Calculated properties

QSGW with the vertex run on AgNbO₃ (R3c) finished: fundamental gap from vertex-corrected quasiparticle self-consistent GW = 3.90 eV, minimum direct band gap from QSGW with vertex corrections = 4.01 eV; vs measured: AgNbO3 (Pbcm): optical gap 2.8 eV (roughly, at an unstated temperature, by optical absorption, on a polycrystal); AgNbO3 (phase not stated): band gap 2.9 eV
DFT (r2SCAN) run on V₄ReSi₃ (I4/mcm) finished: G-modulus = 117 GPa, Young's modulus = 300 GPa
DFT (r2SCAN) run on Zn₂GeS₄ (I-42m) finished: volume = 21.2 Å3/atom
DFT (r2SCAN) run on Li₂Ga (Cmcm), (311) surface plane finished: vacuum work function = 3.48 eV
ensemble Monte Carlo (on r2SCAN's valleys corrected by HSE06) run on InGaSe₃ (Cm), bands: hse06, direction: fastest, kelvin: 300, field: 100, length: 50 finished: electron vd,max = 1.47 10⁷ cm/s, field strength at which the electron drift velocity rises to 90% of its maximum = 22 kV/cm, field strength at which the electron drift velocity vd peaks = 29 kV/cm, drop in electron drift velocity from its peak to its value at twice the peak field = 27 %, drift velocity of electrons in an electric field of 100 kV/cm = 0.82 10⁷ cm/s, average carrier energy for electrons under a 100 kV/cm applied field = 0.735 eV
r2SCAN+rVV10 run on In₂AlSb₃ (I-4m2) finished: crystal density = 5.26 g/cm^3, energy above the lowest-energy combination of other phases = 9 meV atom⁻¹, cohesive energy = 3.09 eV atom⁻¹
r2SCAN+rVV10 run on ordered Sn₀.₁₂₅Ge₀.₈₇₅Te (R3m) finished: bulk modulus = 36 GPa
DFT (r2SCAN) run on VO(PO₄) (C2) finished: bulk modulus = 46 GPa
DFT (r2SCAN) run on NiMn₄N₅ (I4/mmm) finished: magnetization M = 0.00 μB/atom
MPB, on r2SCAN with the gap of HSE06 run on AgGeSbSe₃ (P2₁/c) finished: smallest centre-to-centre separation of a waveguide pair at λ = 1550 nm = 942 nm
the Bethe-Salpeter equation for an X-ray absorption spectrum (on r2SCAN's bands) run on K₄Hf₂(O₂)F₁₀ (C2/m) finished: BSE absorption cross-section at the first O K-edge peak = 6.02 Mb
the Bethe-Salpeter equation (on r2SCAN's bands) run on GeSe2 (I41/acd) finished: BSE binding energy of the lowest singlet exciton = 0.149 eV, splitting between the lowest singlet and the lowest bright exciton = 111 meV, splitting between the lowest singlet and the first non-dark singlet = 111 meV, energy of the lowest singlet exciton relative to the lowest triplet = 27.5 meV
r2SCAN+U run on Ni₂O₃ (P2/m), temperature: 300 (remark: without scattering by spins) finished: phonon thermal conductivity κph in the direction where it is highest, from the Boltzmann equation with r2SCAN+U at 300 K = 41.93 W/mK, average lattice thermal conductivity of the isotopically pure crystal at 300 K (BTE, r2SCAN+U) = 21.75 W/mK, lattice thermal conductivity along the a axis at 300 K from the Boltzmann transport equation with r2SCAN+U = 9.24 W/mK, b-axis κL at 300 K from the phonon BTE with r2SCAN+U = 41.93 W/mK, r²SCAN+U Boltzmann transport lattice thermal conductivity κ_lat along [001] at 300 K = 9.23 W/mK
hybrid DFT (HSE06) run on NaCa₂Lu₂AsS₄ (C2/m), carriers: holes finished: minimum effective mass of holes over all directions at the HSE06 level = 0.24 mₑ, largest principal hole effective mass (HSE06) = 2.00 mₑ, assured valence-band density of states effective mass at the HSE06 level = 0.79 mₑ, valence band complexity factor Nv*K* from HSE06 = 1.7, assured hole complexity factor calculated with the HSE06 hybrid functional = 1.7, minimum vertical separation between the two highest valence bands near the VBM (HSE06) = 0.86 eV
DFT (r2SCAN) run on W₃Ir (P6₃/mmc) finished: magnetization M = 0.00 μB/atom
DFT (r2SCAN) run on PdPt₄Ga₁₂ (P-3m1) finished: volume = 17.7 Å3/atom
r2SCAN+rVV10 run on Ta₃W₂Sb (Pmm2) finished: crystal density = 16.42 g/cm^3, energy above the lowest-energy combination of other phases = 132 meV atom⁻¹, cohesive energy = 7.46 eV atom⁻¹, Fermi-level density of states = 0.55 per eV per atom
hybrid DFT (HSE06) run on Cu₂SiP₂ (I-42d) finished: formation enthalpy = -0.20 eV atom⁻¹
DFT (r2SCAN) run on La₂BiV₃O₁₂ (C2/c) finished: G-modulus = 43 GPa, Young's modulus = 115 GPa
DFT (r2SCAN) run on LaMoBO₆ (P2₁) finished: crystal density = 4.90 g/cm^3, energy above the lowest-energy combination of other phases = 1 meV atom⁻¹, cohesive energy = 6.47 eV atom⁻¹
PBE0 run on ordered In₀.₅Al₀.₅F₂ (Ima2) finished: magnetization M = 0.00 μB/atom
DFT (r2SCAN) run on pirquitasite (Ag₂ZnSnS₄) (I-4) finished: bulk modulus = 62 GPa
DFT (r2SCAN) run on Os₇Ga₁₂Al₁₂ (Pm-3), (110) surface plane (remark: may be polar) finished: surface energy σ = 1.50 J m-2
a thermal average over PBEsol's bands (fitted to HSE06's, with spin-orbit coupling) run on Rb₃Au₂Br (I4/mmm) finished: hole conductivity effective mass (HSE06 bands) = 1.952 mₑ